## Li₂NbBiO₆ in R3̄, (112̄0) surface plane, 10.4 Å thick film
DFT-PBE results
VBM depth below vacuum: 7.13 eV

## bcc molybdenum, (110) surface plane, 15.4 Å thick film
DFT (LDA) results
surface energy σ: 3.32 J/m^2
observed: Mo (Im-3m): mean surface energy = 3 J/m²

## Ga2AlSb3 in P3m1
DFT (LDA) results
cell length a: 4.302 Å
c lattice constant: 10.53 Å
crystal density: 5.231 g/cm^3
mean nearest-neighbour (NN) spacing: 2.628 Å
minimum atomic pair distance r_min: 2.621 Å

## InGa₃Al₂N₆ in Cm
WC results
mean atomic volume: 11.9 Å^3/atom